Computed values

Q: What does PBE give for Pd2RuMn (Pmmm, #47) (remark: not the ground state)?
A: The computed energy gap is 0.00 eV.

Q: What does r²SCAN+rVV10 give for GaAgO2 (I-42d, #122)?
A: The computed energy gap is 0.27 eV.
As measured, GaAgO2 (R-3m) has an optical gap of 2.38 eV (optical onset).

Q: What does HSE06 give for HfPbBa2O6 (Fm-3m, #225)?
A: The computed energy gap is 3.92 eV.

Task: estimate the HSE06@PBE result for ordered W0.5Mo0.5O3 (Imma, #74).
Answer: computed energy gap 1.80 eV

Q: What does HSEsol give for ordered Cd0.5Zn0.5S (P3m1, #156) (-4.5% biaxial strain in the (0001) plane, other dimensions held)?
A: The computed energy gap is 2.24 eV.

Task: estimate the r2SCAN result for Hf3N2O3 (Cmcm, #63) (-1.5% uniaxial strain along [100]).
Answer: computed energy gap 3.77 eV

Task: estimate the LDA result for ordered ZnSn0.5Ge0.5O3 (R3, #146).
Answer: computed energy gap 1.38 eV

Task: estimate the PBEsol result for PbSrS2 (R-3m, #166).
Answer: computed energy gap 1.65 eV

Q: What does r2SCAN give for zincblende CdTe?
A: The computed energy gap is 1.16 eV.
In experiments on it, the band gap is 1.45 eV (bulk).

Task: estimate the HSE06@PBE result for MgSnO2 (Imma) (at 8 GPa).
Answer: computed energy gap 1.32 eV

Task: estimate the PBEsol result for AlCu2Ag2 (R3m, #160) (+2.4% uniaxial strain along [0001]).
Answer: computed energy gap 0.00 eV

Q: What does HSE06 give for a freestanding sheet of ordered WS1.5Se0.5?
A: The computed energy gap is 2.37 eV.